Formula, Space group, System, Functional, Remark, Result, experimental value
rhombohedral ScAlO₃, R3c, "substitutional tin on the aluminum site (Sn(Al)), on 1 of 8 sublattice sites", DFT-LDA, -, calculated largest eigenvalue gap in the neighborhood of the Fermi level 3.515 eV; calculated ε(lowest unoccupied) − ε(highest occupied) 0.063 eV, -
rhombohedral BiFeO3, R3c, "neutral Bi vacancy, 30-atom cell", HSEsol, -, calculated largest eigenvalue gap in the neighborhood of the Fermi level 0.609 eV; calculated ε(lowest unoccupied) − ε(highest occupied) 0.000 eV; net spin magnetic moment per cell 1 μB; max. atomic spin moment ms 4.112 μB, -
TaWMo2Se8, P-6m2, "Sb substituting for Mo, 25% Sb", PBE+rVV10L, -, DOS within ~0.4 eV of EF 0.264 states/eV per atom, -
HfZrO4, Pc, "(010) surface, 10.1 Å film", HSE06@PBE, -, electron affinity χ 2.98 eV, -
(0001)-oriented hexagonal ReRu₃ surface, P6₃/mmc, slab thickness = 4.3 Å, GGA-PBEsol, -, surface energy 2.96 J m⁻², -
rhombohedral CdZnGe₂O₆, R3, -, HSE06@PBE, -, calculated largest eigenvalue gap in the neighborhood of the Fermi level 3.321 eV; calculated ε(lowest unoccupied) − ε(highest occupied) 3.321 eV, -
trigonal HfSeTe, P3m1, "2D sheet, number of layers: 3", GGA-PBEsol, doubtful, electron work function 4.93 eV, -
trigonal GeSSe, P3m1, -, SCAN, -, calculated minimum vertical band gap 0.957 eV, -
(0 0 1)-oriented cubic MgO surface, Fm-3m, slab thickness = 12.6 Å, rSCAN, -, E_vac − E_VBM 5.54 eV, MgO (Fm-3m): ionisation energy 6.7 eV (MIES)
cubic NbP₂O₇, Pa-3, -, GGA-PBEsol, -, lattice parameter a 8.354 Å, a = 8.083 Å (diffraction)
rhombohedral TaMnB₄, R3m, "neutral vacant manganese site (Va(Mn)), (0001) biaxial strain ε = +1%, 24-atom cell, relative to the pure elements", PET-OMat-S (machine-learned potential), -, formation enthalpy 2.75 eV, -
4H-NbSe₂, -, "2D sheet, number of layers: 4", rev-vdW-DF2, -, electron work function 5.80 eV, NbSe2 (P63/mmc): work function 5.9 eV